DFT results

[DFT (PBEsol)] BAl₂As₃ (I-4m2): calculated band gap = 0.7 eV
[GW (G0W0 from PBE)] AlBN₂ (P-4m2), shear strain of +4.5% between the [001] and [100] directions: calculated band gap = 4.0 eV
[rev-vdW-DF2] ordered Sc₀.₅In₀.₅N (I-42d): calculated band gap = 1.8 eV
[vdW-DF-C09] hexagonal WC: calculated band gap = 0.0 eV; vs measured: band gap = 0 eV (a metal, no gap)
[DFT-LDA] InZr (P4/nmm): calculated band gap = 0.0 eV
[DFT (PBE)] Pd₃Mo (I4/mmm): calculated band gap = 0.0 eV
[DFT (PBEsol)] ordered CdS₀.₅Se₀.₅ (P-4m2), -2.4% biaxial (001) strain at constant perpendicular cell length: calculated band gap = 0.7 eV
[HSE06 hybrid DFT] ordered Sn₀.₂₅Si₀.₇₅ (P3m1), under biaxial strain of +1% in the (0001) plane: calculated band gap = 0.6 eV
[DFT (PBEsol)] CsCl-type MgPd: calculated band gap = 0.0 eV
[r2SCAN meta-GGA] SrGaGeH (P3m1): calculated band gap = 0.8 eV
[PBE0@PBE] ZnGeN₂ (R-3m), under biaxial strain of -3.6% in the (0001) plane: calculated band gap = 3.0 eV; vs measured: unstrained ZnGeN2 (Pna21): band gap = 3.2 eV (powder, diffuse reflectance at room temperature)
[DFT (PBE)] wurtzite InN, +4.5% biaxial (0001) strain at constant perpendicular cell length: calculated band gap = 0.0 eV; vs measured: unstrained InN (wurtzite, P63mc): band gap = 0.7 eV (298 K, approximate)
[r2SCAN meta-GGA] CuAu-ordered GaAlAs2 (P-4m2), -1.2% uniaxial strain along [001]: calculated band gap = 1.5 eV
[PBE+D3(BJ)] beta-cristobalite SiO₂ (I-42d), under biaxial strain of +1.5% in the (001) plane: calculated band gap = 6.7 eV; vs measured: unstrained SiO2 (amorphous): band gap = 9.1 eV
[LDA (VWN)] AuScSi (F-43m): calculated band gap = 0.4 eV
[GW (G0W0 from PBE)] TiSiO4 (I-4m2): calculated band gap = 4.1 eV